Benchmark for PbSO3 (P21/m)

Density: calculated: r²SCAN+rVV10 6.61 g/cm³; r2SCAN 6.47 g/cm³; r²SCANh 6.51 g/cm³; PBEsol 6.6 g/cm³; PBE 6.16 g/cm³; HSE06 6.36 g/cm³ | experiment: 6.37 g/cm³ (scotlandite); 6.456 g/cm³ (scotlandite, calculated from X-ray cell); 6.44 g/cm³ (scotlandite, monoclinic, calculated from X-ray cell)
Highest zone-center phonon (calculated without LO-TO splitting): calculated: PBEsol 902.8 cm⁻¹; SevenNet-0 (machine-learned potential) 849.3 cm⁻¹; r2SCAN 937 cm⁻¹ | experiment: 935 cm⁻¹ (Raman)
Volume: calculated: r²SCANh 14.66 Å³/atom; LAK 14.95 Å³/atom; PBE 15.46 Å³/atom; SevenNet-l3i5 (machine-learned potential) 15.57 Å³/atom; optB88-vdW 15.09 Å³/atom; r2SCAN 14.73 Å³/atom; PET-MAD-S 1.6 (machine-learned potential) 14.77 Å³/atom; HSE06 15.01 Å³/atom; PET-OMat-S (machine-learned potential) 15.4 Å³/atom; LDA 13.72 Å³/atom; PBEsol 14.45 Å³/atom; r²SCAN+rVV10 14.42 Å³/atom; SevenNet-0 (machine-learned potential) 15.53 Å³/atom; MACE-MPA-0 (machine-learned potential) 15.75 Å³/atom | experiment: 14.77 Å³/atom (diffraction)